{"formula": "Cd4Hg4S7Se", "sg": "P3m1", "xc": "Stillinger-Weber (force field)", "lowest optical phonon frequency at Γ (imaginary shown as negative) [cm^-1]": 24.67}
{"formula": "SiH3Br", "sg": "Cmc21", "case": "at 4 GPa", "xc": "HSE06+D3", "lowest optical phonon frequency at Γ (imaginary shown as negative) [cm^-1]": 57.18}
{"formula": "Ca3HgF8", "sg": "Pm-3m", "xc": "PET-MAD-S 1.6 (machine-learned potential)", "bulk modulus K [GPa]": 88}
{"formula": "K2YBiTe4", "sg": "P2/m", "xc": "PET-OMat-S (machine-learned potential)", "remark": "without LO-TO splitting", "highest-frequency Γ mode without LO–TO splitting [cm^-1]": 158}
{"formula": "RbCdClBr2", "sg": "P21/m", "case": "-0.75% biaxial strain in the (001) plane", "xc": "PET-OMAD-S (machine-learned potential)", "energy relative to the unstrained structure [meV atom⁻¹]": 0.217, "average of the two in-plane principal stresses (tension taken as positive) [GPa]": -0.146}
{"formula": "Zn2ZrTiO6", "sg": "R3", "xc": "WC", "calculated direct band gap [eV]": 3.286}
{"formula": "BAl3P3As", "sg": "P3m1", "xc": "r2SCAN+D3(BJ)", "remark": "doubtful", "static ε_r": 10}
{"formula": "Zn2SnGePAs3", "sg": "P1", "xc": "MACE-MPA-0 (machine-learned potential)", "bulk modulus K [GPa]": 64}
{"formula": "ZrVMo", "sg": "P3m1", "xc": "PBEsol", "density of states N(E) averaged over approximately E_F ± 0.2 eV [states/eV per atom]": 1.176, "⟨v_F⟩ [10⁵ m/s]": 3.226, "Hill-averaged shear modulus G_H [GPa]": 35.17, "E_VRH [GPa]": 98.51, "elastic modulus C11 [GPa]": 207.0, "elastic modulus C12 [GPa]": 174.7}
{"formula": "AlB2As3", "sg": "P3m1", "xc": "LDA", "calculated VBM–CBM gap [eV]": 0.3}
{"formula": "VRh", "sg": "Cmmm", "case": "+4.5% biaxial strain in the (100) plane, other dimensions held", "xc": "HSE06", "calculated VBM–CBM gap [eV]": 0.0}
{"formula": "Ag2HgSnSe4", "sg": "I-42m", "lab value": "Ag2HgSnSe4 (Pmn21): volume 27.13 Å³/atom (diffraction)", "xc": "r2SCAN+rVV10", "mean atomic volume [Å³ per atom]": 28}
{"formula": "MgGa2O4", "sg": "Cmcm", "xc": "r2SCANh", "calculated direct band gap [eV]": 4.731}
{"formula": "Y3GaN", "sg": "Pm-3m", "case": "+1.6% uniaxial strain along [001]", "xc": "PBEsol", "calculated VBM–CBM gap [eV]": 0.0}
{"formula": "CuAuAl2S4", "sg": "I-4", "xc": "HSE06", "remark": "doubtful: the cell and its end members may not have kept one structure", "energy of mixing ΔE_mix (reference states: CuAlS2 and AuAlS2, both in space group I-42d) [meV atom⁻¹]": 2.177}
{"formula": "GaAlNSb", "sg": "Cc", "xc": "LDA", "effective mass of electrons [m_e]": 0.09}
{"formula": "MnPd5", "sg": "P-62m", "case": "+2.25% shear strain between [1-100] and [11-20]", "xc": "vdW-DF2", "remark": "not the ground state", "magnetic moment [μ_B/atom]": 0.9}
{"formula": "CsAcSSe", "sg": "R3m", "xc": "LAK", "mean atomic volume [Å³ per atom]": 38}
{"formula": "cubic FeS2", "lab value": "highest zone-centre phonon 430 cm⁻¹ (pyrite, cubic, single crystal, 300 K, micro-Raman)", "xc": "PBEsol", "remark": "without LO-TO splitting", "highest-frequency Γ mode without LO–TO splitting [cm^-1]": 443}
{"formula": "Mg3Zn2O5", "sg": "I4/mmm", "case": "+5.4% shear strain between [001] and [100]", "xc": "PBEsol", "calculated direct band gap [eV]": 2.939}
{"formula": "In4PAs3", "sg": "P-4m2", "xc": "r2SCAN", "remark": "without LO-TO splitting", "highest-frequency Γ mode without LO–TO splitting [cm^-1]": 305}
{"formula": "WMo2Se2Te4", "sg": "P3m1", "case": "+2% biaxial strain in the (0001) plane, other dimensions held", "xc": "HSE06", "calculated VBM–CBM gap [eV]": 0.6}
{"formula": "Rb3LiI8", "sg": "Cm", "xc": "HSE06", "calculated VBM–CBM gap [eV]": 1.9}
{"formula": "In2CuAu", "sg": "Amm2", "xc": "PBEsol", "remark": "doubtful", "⟨v_F⟩ [10⁵ m/s]": 10.13}
{"formula": "Ca2PdSe", "sg": "R-3m", "xc": "HSE06", "calculated VBM–CBM gap [eV]": 0.6}
{"formula": "SrLaPS", "sg": "R3m", "xc": "r2SCAN+SOC", "mean atomic volume [Å³ per atom]": 28}
{"formula": "Pt3STe5", "sg": "R3", "xc": "r2SCAN+D3(BJ)", "ΔH_f [eV/atom]": -0.4}
{"formula": "TiCdGa2", "sg": "P4/mmm", "xc": "PBEsol", "bulk modulus K [GPa]": 105}
{"formula": "Al4PAs2Sb", "sg": "P-42m", "xc": "r2SCAN", "effective mass of electrons [m_e]": 0.22}
{"formula": "Hf2Te2SeS7", "sg": "P1", "xc": "r2SCAN+D3(BJ)", "mean bond length at the S site for 3-fold coordination [angstrom]": 2.602}
{"formula": "Sn3N4", "sg": "R-3m", "xc": "PBEsol", "ΔH_f [eV/atom]": 0.4}
{"formula": "AlB2-type NbB2", "sg": "P6/mmm", "xc": "r2SCAN+SOC", "mean atomic volume [Å³ per atom]": 9}